Calculated properties

PET-MAD-S 1.6+D3(BJ) (machine-learned potential) run on Ga3In3P4As2 (space group P3m1, No. 156) (remark: without LO-TO splitting) finished: top zone-centre optical mode = 377 cm-1
PBEsol run on chalcopyrite ZnGeAs2, -3% uniaxial strain along [100] (remark: without LO-TO splitting) finished: top zone-centre optical mode = 271 cm-1 [observed: unstrained ZnGeAs2 (I-42d): highest zone-centre phonon = 276 cm⁻¹ (room-temperature micro-Raman)]
PBEsol run on ZnMg3O4 (space group Cmmm, No. 65), -1% biaxial strain in the (001) plane (remark: without LO-TO splitting) finished: top zone-centre optical mode = 568 cm-1
HSE06 run on CdSc2 (space group Cmcm, No. 63), on the lattice of Sc2Zn (remark: without LO-TO splitting) finished: top zone-centre optical mode = 269 cm-1
PBEsol run on SrBaSeSO8 (space group P3m1, No. 156) (remark: without LO-TO splitting) finished: top zone-centre optical mode = 1140 cm-1
MACE-MPA-0 (machine-learned potential) run on ZrCu3S4 (space group P-43m) (remark: without LO-TO splitting) finished: top zone-centre optical mode = 386 cm-1
rVV10 run on GaSbSe4 (space group P-42c, No. 112) (remark: without LO-TO splitting) finished: top zone-centre optical mode = 261 cm-1
N12 run on GaPtRh2 (space group P4/mmm, No. 123) (remark: without LO-TO splitting) finished: top zone-centre optical mode = 219 cm-1
PBEsol+D3(BJ) run on zinc-blende HgSe (space group F-43m, No. 216), -1.5% uniaxial strain along [111], other dimensions held (remark: without LO-TO splitting) finished: top zone-centre optical mode = 142 cm-1 [observed: unstrained HgSe (F-43m): highest zone-centre phonon = 132 cm⁻¹ (far-infrared reflectivity)]
PBEsol run on CaAg2SiTe4 (space group I-42m, No. 121) (remark: without LO-TO splitting) finished: top zone-centre optical mode = 344 cm-1
SOGGA run on AuSrGe3 (space group I4mm, No. 107) (remark: without LO-TO splitting) finished: top zone-centre optical mode = 217 cm-1
PBEsol run on FeB-type HfSi (space group Pnma), +1.5% biaxial strain in the (100) plane, other dimensions held (remark: without LO-TO splitting) finished: top zone-centre optical mode = 387 cm-1
PBEsol run on Ta2PdAuAl2 (space group C2/m) (remark: without LO-TO splitting) finished: top zone-centre optical mode = 491 cm-1
SevenNet-0 (machine-learned potential) run on Ga2Cu2ScCa (space group P-3m1, No. 164) (remark: without LO-TO splitting) finished: top zone-centre optical mode = 197 cm-1
SevenNet-0 (machine-learned potential) run on AlCu2BS4 (space group I-4, No. 82), +1.6% biaxial strain in the (001) plane (remark: without LO-TO splitting) finished: top zone-centre optical mode = 548 cm-1
SevenNet-0+D3(BJ) (machine-learned potential) run on Zn2SeCl2 (space group P-3m1), on the lattice of Zn2SCl2 (remark: without LO-TO splitting) finished: top zone-centre optical mode = 263 cm-1